Computed values

1. Pb3Se4 in R-3m: r2SCAN+rVV10 formation energy from the elements -0.4 eV per atom
2. Th2Zn2In in Cmmm, (111) surface: DFT-r2SCAN vacuum work function 3.6 eV
3. Cu6Zn5Ge in P2/m: r2SCAN+rVV10 compression modulus 136 GPa
4. TlAuBr3 in Cmc2_1, (010) surface: r2SCAN+rVV10 surface energy γ 0.1 J m⁻²
5. NaSr3NbO6 in R-3c: DFT-r2SCAN G 57 GPa, Young's modulus (Y) 144 GPa
6. BiIn4Te3 in I4/mmm, hydrogen interstitial: r2SCAN+rVV10 interstitial hydrogen binding energy -0.85 eV, relaxation volume of one H interstitial 12.6 Å^3, net cell magnetic moment change ΔM for one added H atom 0.00 μB
7. Al2AsSe in P4/mmm: DFT-r2SCAN compression modulus 83 GPa
8. Si2(CN2)N2 in Aea2: derived from HSE06, and from the study of self-trapping (r2SCAN, with the carrier's self-interaction removed), with any spin-orbit correction computed conduction band minimum relative to the small hole polaron level, with any spin-orbit correction to E_g 4.97 eV
9. Ba3Mn2O8 in R-3m, ion: H, by: interstitial, directions: 1: a learned potential (on structures that it relaxed and DFT didn't) MLFF-predicted migration energy E_m of H_i along the easiest route 0.355 eV
10. VPt8 in I4/mmm: DFT-r2SCAN G 88 GPa, Young's modulus (Y) 239 GPa
11. Sr3Ga2O6 in R3c, (12-32) surface: DFT-r2SCAN surface energy γ 1.1 J m⁻²
12. orthorhombic indium(II) sulfide: DFT-HSE06 computed direct gap E_g^dir 2.27 eV, computed SOC-corrected band gap 1.52 eV [observed: smallest direct gap 2.44 eV (single crystal, 300 K, optical measurements), band gap 1.9 eV (single crystal, 300 K, optical measurements)]
13. Bi3WO7 in C2: DFT-r2SCAN D_calc 9.41 g/cm^3, energy relative to competing phases 119 meV per atom, E_coh per atom 4.74 eV per atom
14. DyNiSi2 in Cmcm: DFT-r2SCAN mean energy for a set of vacant lattice sites 1.85 eV
15. Mn3Fe2Ge3 in P6_3/mcm, nitrogen interstitial: DFT-r2SCAN interstitial nitrogen binding energy 0.25 eV, relaxation volume of one N interstitial -2.2 Å^3, net cell magnetic moment change ΔM for one added N atom -2.25 μB
16. Pu2ZnBi4 in P-4m2: DFT-r2SCAN D_calc 11.29 g/cm^3, energy relative to competing phases 13 meV per atom, E_coh per atom 2.92 eV per atom, D(E_F) 0.54 per eV per atom